{"formula": "HfZrN2O", "sg": "Cm", "xc": "r²SCAN", "volume [Å³/atom]": 12.0}
{"formula": "RuO2", "sg": "P42/mnm", "xc": "GFN1-xTB (tight binding)", "modulus of rigidity (Hill average) [GPa]": 69.40, "E_VRH [GPa]": 183.5, "elastic stiffness coefficient c11 [GPa]": 226.5, "elastic stiffness coefficient c12 [GPa]": 148.9, "elastic stiffness coefficient c13 [GPa]": 119.4, "elastic stiffness coefficient c33 [GPa]": 330.8}
{"formula": "SnPb3Te4", "sg": "R3m", "xc": "optB88-vdW", "reciprocal of the direction-averaged inverse hole effective mass [m_0]": 0.130}
{"formula": "Cs2K3AgO2Te", "sg": "P-4m2", "xc": "GGA-PBEsol", "formation enthalpy [eV atom⁻¹]": -0.99}
{"formula": "TaNbN2", "sg": "P-6m2", "xc": "r2SCAN+D3(BJ)-ATM", "N(E) within ~0.2 eV of EF [states/eV per atom]": 0.165, "avg. Fermi velocity vF [10⁵ m/s]": 4.348, "modulus of rigidity (Hill average) [GPa]": 228.7, "E_VRH [GPa]": 564.0, "elastic stiffness coefficient c11 [GPa]": 664.2, "elastic stiffness coefficient c12 [GPa]": 230.8}
{"formula": "Ca2LaFeO6", "sg": "R-3", "case": "under biaxial strain of -3.6% in the (0001) plane", "xc": "GGA-PBE", "volume [Å³/atom]": 12.9}
{"formula": "TaVO5", "sg": "Pmc21", "experimental value": "TaVO5 (Pnma): volume = 16.19 Å³/atom (diffraction)", "xc": "PW91", "volume [Å³/atom]": 15.8}
{"formula": "Ba2BiTaO6", "sg": "Fm-3m", "experimental value": "Ba2BiTaO6 (R-3): band gap = 3.2 eV (film, 40 nm, optical absorption)", "xc": "GGA-PBE", "theoretical lowest direct band-gap energy E_dir [eV]": 2.649}
{"formula": "chalcopyrite LiInTe2", "sg": "I-42d", "experimental value": "band gap = 1.46 eV (chalcopyrite)", "xc": "HSE06@PBE", "theoretical band gap [eV]": 2.14}
{"formula": "Cs2Sn2Cl3Br3", "sg": "P-4m2", "experimental value": "CsSnCl1.5Br1.5 (alloy, Pm-3m): band gap = 2.26 eV (diffuse reflectance)", "xc": "HSE06@PBE", "theoretical lowest direct band-gap energy E_dir [eV]": 0.795}
{"formula": "rock-salt CrN", "sg": "Fm-3m", "experimental value": "ordered moment = 2.4 μB (for Cr, in the orthorhombic phase below the Néel point, by neutron diffraction)", "xc": "LDA", "remark": "not the ground state", "N(E) within ~0.2 eV of EF [states/eV per atom]": 0.871, "avg. Fermi velocity vF [10⁵ m/s]": 3.370, "maximum site-projected spin moment [Bohr magnetons]": 1.243}
{"formula": "Ge3Si7", "sg": "R3m", "xc": "GFN1-xTB (tight binding)", "electron band mass [m_0]": 0.37}